Calculated properties

According to DFT (PBEsol), ScCd (space group No. 221) (constrained to the ScPt lattice) has an incompressibility of 169 GPa.

At the SevenNet-0 (machine-learned potential) level, AuGaAl (space group No. 216) shows an incompressibility of 83 GPa.

According to SevenNet-l3i5 (machine-learned potential), LaSe (space group No. 225) (constrained to the LaS lattice) has an incompressibility of 111 GPa. In experiments on unstrained LaSe (Fm-3m), the bulk modulus is 74 GPa (powder, synchrotron X-ray diffraction in a diamond anvil cell).

At the DFT (PBEsol) level, GaAlAs2 (space group No. 26) shows an incompressibility of 71 GPa.

At the DFT (PBE) level, AgCu2Sn (space group No. 225) shows an incompressibility of 95 GPa.

At the MACE-MPA-0 (machine-learned potential) level, Zr2VN3 (space group No. 12) shows an incompressibility of 238 GPa.

According to MACE-MPA-0 (machine-learned potential), calcite-type VBO3 has an incompressibility of 194 GPa.

According to PBE+D3(BJ), Janus SnSSe (space group No. 156) has an incompressibility of 36 GPa.

At the MACE-MPA-0+D3(BJ) (machine-learned potential) level, Sc2GaAl3N6 (space group No. 8) shows an incompressibility of 165 GPa.

At the PET-OMat-S (machine-learned potential) level, Ta2Si3C5 (space group No. 160) shows an incompressibility of 196 GPa.

According to PET-OMat-S (machine-learned potential), Cd3Sb2 (space group No. 224) has an incompressibility of 40 GPa.

At the r2SCAN meta-GGA level, Ba3ZrHf2O9 (space group No. 123) shows an incompressibility of 168 GPa.

According to r2SCAN meta-GGA, Heusler MnNi2Sb has an incompressibility of 150 GPa.

At the DFT (PBEsol) level, YSc2N3 (space group No. 164) shows an incompressibility of 194 GPa.

At the PET-OMat-S (machine-learned potential) level, BaFe2SnO6 (space group No. 123) shows an incompressibility of 140 GPa.

At the rigid-ion Morse (force field) level, α-LiAlO2 shows an incompressibility of 187 GPa.

According to GFN1-xTB (tight binding), cubic InN has an incompressibility of 77 GPa. In experiments on InN (wurtzite, P63mc), the bulk modulus is 125 GPa (X-ray diffraction).

At the MACE-MPA-0 (machine-learned potential) level, RbLi2Sb (space group Fm-3m) shows an incompressibility of 27 GPa.

At the DFT (PBEsol) level, Al2SiO5 (space group No. 63) shows an incompressibility of 222 GPa. Experimentally, Al2SiO5 (sillimanite, Pnma) has a bulk modulus of 164 GPa (298 K).

According to EAM (force field), WMoAl4 (space group F222) (remark: doubtful: it relaxed to a cell whose proportions differ from the given one's by over 8%) has an incompressibility of 139 GPa.

According to EAM (force field), Co3Pd5Ni2 (space group No. 156) has an incompressibility of 169 GPa.

According to MACE-MPA-0+D3(BJ) (machine-learned potential), GaAlS3 (space group No. 155) has an incompressibility of 100 GPa.

At the MACE-MPA-0 (machine-learned potential) level, AlCu2InO4 (space group No. 164) (constrained to the ScCu2InO4 lattice) shows an incompressibility of 85 GPa.

According to MACE-MPA-0 (machine-learned potential), In2Ga2AlAs5 (space group No. 5) has an incompressibility of 59 GPa.